| formula | space group | system | theory | result | experiment |
|---|---|---|---|---|---|
| Mo2GaC MAX phase | - | - | r2SCAN | lattice constant a 3.063 Å; lattice constant c 13.07 Å | a = 3.01, c = 13.18 Å (MAX phase) |
| Ta6SnPb | Pm-3 | - | PBEsol | lattice constant a 5.287 Å | - |
| MgPbO2 | P4mm | - | PBE+D3(BJ) | lattice constant a 3.998 Å; lattice constant c 4.199 Å; density 6.521 g/cm³; mean distance to the nearest neighbour 2.105 Å; mean spacing of the layers 4.199 Å | - |
| KHg2 | Imma | - | r2SCAN | lattice constant a 5.216 Å; lattice constant b 7.938 Å; lattice constant c 9.200 Å; density 7.678 g/cm³; mean distance to the nearest neighbour 3.236 Å; shortest distance between two atoms 3.063 Å | a = 5.16, b = 8.1, c = 8.77 Å (diffraction, on the paper's own axes), density = 7.95 g/cm³ (α, KHg2 type, orthorhombic) |
| Al3NO3 | R-3m | Si incorporated on the N sublattice (Si_N), on 1 of 4 sublattice sites | PBE | lattice constant a 5.757 Å; lattice constant c 14.77 Å; mean distance from the doped site to its 4 nearest neighbours 2.256 Å; change in volume per atom 7.541 % | - |
| Si2CGe | R3m | - | r2SCAN | lattice constant a 3.454 Å; lattice constant c 17.65 Å | - |
| ordered InGa0.5Al0.5S3 | Cm | - | PBEsol | lattice constant a 13.05 Å; lattice constant b 3.654 Å; lattice constant c 9.997 Å; density 3.958 g/cm³; mean distance to the nearest neighbour 2.381 Å; β of the conventional cell 114.1 ° | - |
| cubic Nb3Sn | - | In incorporated on the Sn sublattice (In_Sn), on 1 of 8 sublattice sites | r2SCAN | lattice constant a 5.302 Å; mean distance from the doped site to its 12 nearest neighbours 2.975 Å; change in volume per atom 0.032 % | - |